At the r2SCAN+D3(BJ) level, a freestanding sheet of Sb2Se3 (antimony selenide) [#62] (2 layers) shows an ionization energy of 5.13 eV. When Sb2Se3 (orthorhombic, Pbnm setting, Pnma) is measured, the ionisation energy is 5.13 eV ((100) face, XPS valence band edge and secondary electron cut-off).
According to DFT (PBE), HfTi2 (100) [#12] (21.2 Å film) has a mean distance to the nearest neighbour of 2.885 Å, a distance between the film's outermost nuclei of 20.42 Å and a shortest distance between two atoms of 2.807 Å.